Crystal; Symmetry; Case; Method; Remark; Cell volume per atom [Å³ per atom]; experiment
BaAs2O4; R-3m; -; MACE-MPA-0+D3(BJ) (machine-learned potential); -; 17.0; -
Ag5Si; Amm2; -; r²SCAN; -; 16.9; -
SrLaGa8; C2/m, #12; +1.5% isotropic strain within the (001) plane; GGA-PBEsol; -; 20.7; -
Fe2RuB3; R32; -; r²SCAN; -; 8.8; -
W2VSe6; Cm, #8; -; r2SCAN+D3(BJ); -; 20.2; -
Pb2Zn3HgTe6; C2/m, #12; -; r²SCAN; -; 27.8; -
BiSbSeTe2; C2, #5; -; optB88-vdW; -; 33.6; -
C28H30O2S2; P-1, #2; under 4 GPa pressure; rVV10; doubtful: the cell isn't fully relaxed; 7.8; C28H30O2S2 (P-1) at ambient pressure: volume 9.95 Å³/atom (293 K, diffraction)
HgInAsSe; R3m, #160; -; r²SCAN; -; 29.1; -
SrAgIn; P-62m, #189; -; r²SCAN; -; 27.2; -
HgCdSeTe; P3m1, #156; -1.2% uniaxial strain parallel to [1-100]; r²SCAN; -; 32.3; -
Ba5Si; P4/mmm, #123; -; GGA-PBEsol; -; 47.8; -
AgAlTe2; I-42d, #122; +3% isotropic strain within the (100) plane; HSE06; -; 31.5; unstrained AgAlTe2 (I-42d): volume 29.31 Å³/atom (diffraction)
Ni4Ag; I4/m, #87; -; EAM (force field); -; 12.4; -
Tl4Ga4Se7Te; P3m1, #156; -; r2SCAN+D3(BJ); -; 28.2; -
Be2BO3H; R-3c, #167; -; PET-OMat-S+D3(BJ) (machine-learned potential); -; 9.5; -